DFT results

formula & space group & system & theory & remark & result & lab value \\
\hline
Al₂AsN & Cm & +1% biaxial strain parallel to (010), zero out-of-plane strain & DFT (r2SCAN) & - & mean NN distance 2.063 Å; shortest N–X distance (X in the first shell) 1.894 Å; longest N bond length in the first coordination shell 2.077 Å & - \\
YAlGa & Cmcm & - & vdW-DF-C09 & - & N(E) within ~0.2 eV of EF 0.472 states/eV per atom & - \\
ordered Mg₀.₃₇₅Cd₀.₆₂₅O & Pm & - & DFT (PBEsol) & - & electron effective mass 0.16 mₑ & - \\
cubic BaF2 & Fm-3m & -0.8% uniaxial strain along [111] & DFT (PBE) & doubtful & mean NN distance 2.687 Å; shortest Ba–X distance (X in the first shell) 2.687 Å; longest Ba bond length in the first coordination shell 2.703 Å & - \\
WTi₃O₈ & Cm & ε_biax = -0.8% in the (001) plane & DFT-LDA & - & longest O bond length in the first coordination shell 2.109 Å; strain perpendicular to the (001) plane 0.540 % & - \\
AgNiMnO₄ & Imma & - & PBE+U & - & V/N 12 Å³/atom & - \\
ZnGaAlO4 & Imma & - & DFT (PBEsol) & - & longest Ga bond length in the first coordination shell 2.001 Å & - \\
Sr₂SnPbO₆ & Fm3̄m & - & MACE-MPA-0+D3(BJ) (machine-learned potential) & - & lowest Γ-point phonon frequency excluding acoustic modes (imaginary reported as negative) -199.4 1/cm & - \\
ordered PbS₀.₅Se₀.₅ & - & isolated sheet, ε_biax = +0.5% in plane & DFT-LDA & - & ionization potential (IP) 4.6 eV & - \\
H₂SiMoO₆ & R3̄ & - & GW (G0W0@PBE) & - & theoretical energy band gap 2.2 eV & - \\
ordered Ge₁.₅Si₁.₅N₄ & C2 & +4.5% shear deformation between [010] and [001] & HSE06@PBE & - & theoretical energy band gap 4.5 eV & - \\
La₂Co₃ & Cmce & ε_biax = -1% in the (001) plane & PET-OMat-S (machine-learned potential) & - & V/N 19 Å³/atom & unstrained La2Co3 (Cmce): volume 19.59 Å³/atom (diffraction) \\
Zn8Se7Te & R3m & -0.75% uniaxial strain along [0001] & DFT (PBEsol) & - & V/N 23 Å³/atom & - \\
Zn₃S₂Se & Cc & under uniaxial strain of -2.4% in the [100] direction, other dimensions fixed & HSE06@PBE & - & theoretical energy band gap 3.3 eV & - \\
ordered AlTe₀.₂₅Se₀.₅S₀.₂₅ & P3m1 & - & SevenNet-l3i5+D3(BJ) (machine-learned potential) & - & enthalpy of formation -0.6 eV/atom & - \\
Ag2InN2I & I-4m2 & - & DFT (PBEsol) & - & N(E) within ~0.2 eV of EF 0.320 states/eV per atom & - \\